Simulation summary

r²SCAN predicts that TiRh₄ZnInGa (I-4m2, tetragonal) has a formation energy of -0.7 eV per atom.

HSE gives the (001) surface of SrSeO4 (I41/a) (6.1 Å film) a surface energy of 0.4 J/m².

HSE predicts that N substituting for S (site 4 of 4) in RbSbS2 (P-1) (1 in 16) has a calculated widest gap near the Fermi level of 1.369 eV, a calculated gap between filled and empty levels of 1.131 eV, a net spin moment of the cell of 1 μB and a largest spin moment on one atom of 0.423 μB.

Measurements on Pd3Si (Pnma) find a formation enthalpy of -253 kJ/mol, or -0.655 eV/atom (298 K). HSE gives Pd₃Si (I-4, tetragonal) a formation energy of -0.7 eV per atom.

HSEsol gives the ordered Ba₀.₅Ca₀.₅F (10-10) surface (R-3m, rhombohedral) (3.8 Å slab) a work function of 2.4 eV.

r²SCAN gives a nickel-on-iron substitution (NiFe) in CuFeCl₃Br (P1, triclinic) (1-in-4 replacement) a net spin moment of the cell of 2 μB and a largest spin moment on one atom of 3.792 μB.

HSE gives the Na₃BrI₂ (001) surface (Immm, orthorhombic) (13.3 Å slab) a calculated smallest direct gap of 4.131 eV.

GGA-PBEsol gives a neutral Hf-on-V antisite in Hf2V3Co (R-3m) (24-atom cell) a density of states within about 0.4 eV of the Fermi level of 1.032 states/eV per atom.

SevenNet-0 (machine-learned potential) gives BaCuCrS3 (P21/m) a shear modulus (Hill average) of 22.65 GPa, a Young's modulus (Hill average) of 58.96 GPa, a highest zone-centre vibration of the computed cell of 295.6 cm⁻¹, a Poisson's ratio (Hill average) of 0.301, a longitudinal speed of sound in a polycrystal of 4.136 km/s and a transverse speed of sound in a polycrystal of 2.205 km/s.

PET-OMat-S (machine-learned potential) predicts that RePtFe₂ (C2/m, monoclinic) (remark: not the ground state) has a bulk modulus of 162 GPa.

r²SCAN predicts that Y₄SnN₂S (P-6m2, hexagonal) has a density of states within about 0.4 eV of the Fermi level of 0.319 states/eV per atom.

GGA-PBEsol predicts that an indium-on-copper substitution (InCu) (site 2 of 2) in SrCaCu₂F₈ (I-4, tetragonal) (1-in-8 replacement) has a net spin moment of the cell of 6 μB and a largest spin moment on one atom of 0.700 μB.

HISS predicts that the ordered In₀.₅Ga₀.₅O (11-20) surface (R-3m, rhombohedral) (6.0 Å slab) has a calculated band gap of 0.2 eV.

HSE gives the (10-10) surface of Rh5Co (P-3m1) (4.6 Å film) (remark: doubtful) a work function of 4.7 eV.

MS-B86bl gives a slab cut parallel to the (110) plane of Au₃Sn₂Sb (thickness ≈ 13 Å, indices referred to the ordered cell, Ge substituted for the outermost Sn) (remark: doubtful) a density of states within about 0.2 eV of the Fermi level of 0.402 states/eV per atom.

GGA-PBEsol predicts that the MnAu₈Cu₂ (001) surface (C2/m, monoclinic) (12.1 Å slab) has a work function of 4.7 eV.

LDA gives the CaIrSn₃ (100) surface (I4mm, tetragonal) (4.7 Å slab) a density of states within about 0.2 eV of the Fermi level of 0.505 states/eV per atom.

HISS+SOC gives the InSbSnS (11-20) surface (R3m, rhombohedral) (4.8 Å slab) an ionization potential of 5.5 eV.

HISS predicts that the Pb₂SnS₃ (010) surface (Pmmn, orthorhombic) (12.4 Å slab) has a calculated smallest direct gap of 2.138 eV.

r²SCAN gives the Zr₃C₂ (11-20) surface (R-3m, rhombohedral) (5.0 Å slab) a work function of 3.1 eV.

r²SCAN gives a rhenium-on-palladium substitution (RePd) in B2 PdCu (Pm-3m, cubic) (1-in-16 replacement) a substitution energy of 2.2 eV.

vdW-DF-C09 gives a manganese-on-copper substitution (MnCu) in AuCuZn₂ (Pmmn, orthorhombic) (1-in-8 replacement) a density of states within about 0.4 eV of the Fermi level of 0.304 states/eV per atom, a spin polarisation near the Fermi level of -8.10 %, a net spin moment of the cell of 3.594 μB and a largest spin moment on one atom of 3.541 μB.

HSE gives an antimony-on-tellurium substitution (SbTe) (site 2 of 4) in a sheet of TaMoTe₄ (1-in-24 replacement) (remark: doubtful: it includes the strain energy of another functional's geometry) a substitution energy of 1.1 eV.

r2SCAN+rVV10 gives a nickel-on-silicon substitution (NiSi) in SrRhCoSi₂ (I-4m2, tetragonal) (1-in-10 replacement) a density of states within about 0.4 eV of the Fermi level of 0.490 states/eV per atom.

BLYP gives the WCr (001) surface (Imma, orthorhombic) (4.3 Å slab) a work function of 4.0 eV.

r2SCAN+SOC predicts that a neutral gold monovacancy (VAu) in LaAu₂Ge₂ (I4/mmm, tetragonal) (25 atoms per supercell, pure elements as reference) (remark: doubtful: it includes the strain energy of another functional's geometry) has a formation energy of 0.5 eV.

GGA-PBEsol predicts that a neutral Cu-on-Hf antisite in InCuHfSe3 (Cmcm) (36-atom cell) (remark: doubtful: the moment doesn't fit the electron count, so bands are partly filled on this k-mesh) has a net spin moment of the cell of 0.648 μB and a largest spin moment on one atom of 0.120 μB.

LDA predicts that the (100) surface of Y2Mo2Ge2C (C2/m) (4.6 Å film) (remark: doubtful: it includes the strain energy of another functional's geometry) has a surface energy of 2.5 J/m².

HSE predicts that the WAlO₄ (100) surface (Cmmm, orthorhombic) (9.5 Å slab) (remark: doubtful: the k-mesh, or the interpolation on it, may be too coarse) has a work function of 7.7 eV.

PET-OMat-S (machine-learned potential) gives Ni substituting for Rh (site 2 of 5) in MoFeRh14 (P4/mmm) (1 in 28) a substitution energy of -0.1 eV.

Experiment gives NpO2 (Fm-3m) an optical gap of 2.85 eV (give or take 0.1, at room temperature, by optical absorption, on an epitaxial film). HSE predicts that NpO2 (Fm-3m) has a calculated widest gap near the Fermi level of 2.571 eV, a calculated gap between filled and empty levels of 2.571 eV and a largest spin moment on one atom of 3.014 μB.

HSE predicts that Mg₂PdBi (P4/mmm, tetragonal) (remark: doubtful) has a mean Fermi velocity of 9.121 10⁵ m/s.